{"formula": "magnesium niobate", "sg": "P4̄2₁m", "case": "Ir_Nb center (site 1 of 2), 1-in-8 replacement", "measured": "undoped MgNb2O6 (Pbcn): optical gap 4.2 eV (single crystal, 15 K, optical absorption edge)", "xc": "revPBE", "calculated widest gap near the Fermi level [eV]": 0.912, "calculated gap between filled and empty levels [eV]": 0.037}
{"formula": "MgZnSe2", "sg": "R3m", "case": "(11-20) surface, 16.6 Å film", "xc": "DFT-LDA", "remark": "doubtful: it includes the strain energy of another functional's geometry", "surface energy [J/m2]": 0.51}
{"formula": "TiZrN₂(110) slab", "sg": "P4/mmm", "case": "d_slab = 4.4 Å", "xc": "BLYP", "remark": "doubtful: it includes the strain energy of another functional's geometry", "surface energy [J/m2]": 0.95}
{"formula": "BiSbSe2Te", "case": "Si substituting for Sb in a sheet, 1 in 7", "xc": "r2SCAN meta-GGA", "lattice constant a [Å]": 4.164, "height between the outermost atoms [Å]": 7.075, "mean distance from the doped site to its 6 nearest neighbours [Å]": 2.755, "change in area per atom [%]": -1.080}
{"formula": "Ca3Ag3AsP2", "sg": "P-6", "xc": "PET-MAD-S 1.6 (machine-learned potential)", "volume [Å³/atom]": 20.4}
{"formula": "GaIn₃Se₄", "sg": "I422", "xc": "HSE06 hybrid DFT", "remark": "doubtful: the step to a band edge, which was taken from another method's bands, may not hold here", "calculated band gap [eV]": 0.00}
{"formula": "AlInTi₄N₂", "sg": "P6̄m2", "case": "neutral Alᵢ center, 32-site supercell, all Δμ = 0 relative to the elemental phases", "xc": "SevenNet-0 (machine-learned potential)", "formation energy [eV]": 1.67}
{"formula": "SnSi₄C", "sg": "P3m1", "case": "neutral Sn_Si center (next to 1 Si and 3 Sn), -1.6% biaxial strain in the (0001) plane of the ordered structure, 24-atom supercell", "xc": "DFT (PBEsol)", "mean outward shift of the defect site's first shell of neighbours [Å]": 0.195, "largest shift of a host atom [Å]": 0.339}
{"formula": "FeC₂N₂S₂", "sg": "C2/m", "case": "atomically thin sheet, 1 layer thick", "xc": "DFT (PBEsol)", "net magnetic moment [μB/atom]": 0.57}
{"formula": "NiCo₃Ge₂", "sg": "Pm", "xc": "DFT (PBEsol)", "formation energy [eV/atom]": -0.25}
{"formula": "GaInNAs(112̄0) slab", "sg": "P3m1", "case": "d_slab = 3.7 Å", "xc": "revPBE+D3(BJ)", "remark": "doubtful: it includes the strain energy of another functional's geometry", "surface energy [J/m2]": 0.23}
{"formula": "Al₂TeSe", "sg": "R3m", "xc": "DFT-LDA", "volume [Å³/atom]": 26.6}
{"formula": "Nb₂BiGe₂Sb", "sg": "P4mm", "xc": "r2SCAN meta-GGA", "density of states within about 0.4 eV of the Fermi level [states/eV per atom]": 0.256}
{"formula": "Y₂PCl₃", "sg": "P4/mmm", "xc": "r2SCAN meta-GGA", "density of states within about 0.4 eV of the Fermi level [states/eV per atom]": 0.169}
{"formula": "cesium zirconium iodide", "sg": "Fm3̄m", "xc": "PET-OMat-S (machine-learned potential)", "formation energy [eV/atom]": -1.41}
{"formula": "Ag₄SrSb₂", "sg": "R3̄m", "xc": "DFT (PBEsol)", "density of states within about 0.4 eV of the Fermi level [states/eV per atom]": 0.175}